DFT results

Q: What does r²SCAN give for HfNiAl4 (space group Cmcm, #63)?
A: The resistivity–mean free path product along the worst axis is 25.4 ×10⁻¹⁶ Ω m².

Task: estimate the r²SCAN result for BaSO4 (space group Pnma, #62).
Answer: bulk modulus divided by modulus of rigidity 2.91, longitudinal wave speed c_L 4.38 km s⁻¹, shear sound velocity 2.13 km s⁻¹, v_m 2.39 km s⁻¹, θ_D 292 K and theoretical minimum κ_L 0.81 W/m·K
Measurements on it find a longitudinal speed of sound of 4.37 km/s (from the elastic moduli and density) and a transverse speed of sound of 2260 m/s (barite, isotropic average, natural mineral).

Task: estimate the r²SCAN result for Y4CoPt3 (space group Pmm2, #25).
Answer: elastic constant C44 38.6 GPa, elastic constant C55 28.1 GPa and elastic constant C66 37.4 GPa

Task: estimate the HSE06 result for ordered Sr0.5Ca0.5Ge2 (space group F-43m, #216).
Answer: theoretical bandgap energy 0.3 eV

Q: What does r²SCAN give for TmNi10Si2 (space group P4/nmm)?
A: The ε_2 at 0.5 eV excluding the intraband (Drude) term is 87, the ε_2 at 0.75 eV excluding the intraband (Drude) term is 66, the ε_2 at 1 eV excluding the intraband (Drude) term is 45, the ε_2 at 1.25 eV excluding the intraband (Drude) term is 34, the ε_2 at 1.5 eV excluding the intraband (Drude) term is 28 and the ε_2 at 2 eV excluding the intraband (Drude) term is 23.

Q: What does r²SCAN give for Mg4Pd15Te (space group P4/mmm, #123)?
A: The formation energy per atom is -0.4 eV/atom.

Q: What does r²SCAN give for BaCu2 (space group I41/amd, #141)?
A: The color coordinate L* is 80, the color coordinate a* is 2, the CIELAB b* (+ yellow, − blue) is 12 and the colour coordinate C* (CIELAB) is 12.

Task: estimate the r²SCAN result for HfNF (space group R-3m, #166).
Answer: nearest-neighbour Hf–N distance 2.13 Å and nearest-neighbour Hf–F distance 2.37 Å

Q: What does r²SCAN+rVV10 give for YBi2S4Cl (space group C2/m, #12)?
A: The nearest-neighbour Bi–S distance is 2.68 Å, the nearest-neighbour Y–S distance is 2.71 Å and the nearest-neighbour Bi–Cl distance is 3.20 Å.

Task: estimate the r²SCAN+rVV10 result for CsAgPuBr5 (space group C2/c).
Answer: splitting between the top valence band and the next same-spin band 0.00 eV and absolute energy difference between the majority- and minority-spin VBMs 0.99 eV

Q: What does r²SCAN give for Ba5Pt2AlO11 (space group Pnma)?
A: The cell volume per atom is 16 Å3/atom.

Task: estimate the r²SCAN result for Ta3Mo4Cr (space group P4/mmm, #123).
Answer: electronic density of states N(E_F) with SO coupling 0.47 per eV per atom

Task: estimate the r²SCAN result for Er2Ni2In (space group Cmmm, #65).
Answer: average Bader charge of Er 1.47 e, average Bader charge of Ni -1.05 e and average Bader charge of In -0.85 e

Task: estimate the HSE06 result for Bi2CuScSe5 (space group Cmc21, #36).
Answer: theoretical bandgap energy 1.2 eV

Q: What does r²SCAN give for Cd(OH)F (space group P212121, #19)?
A: The V_zz(H) is 3.59 ×10²¹ V/m², the asymmetry parameter η of the H EFG tensor is 0.02, the H NQCC (absolute value) is 0.248 MHz, the highest H NQR frequency is 0.188 MHz, the V_zz(F) is -3.10 ×10²¹ V/m² and the asymmetry parameter η of the F EFG tensor is 0.94.

Task: estimate the r²SCAN result for AuSn2 (space group I4/mcm).
Answer: nearest-neighbour Au–Sn distance 2.97 Å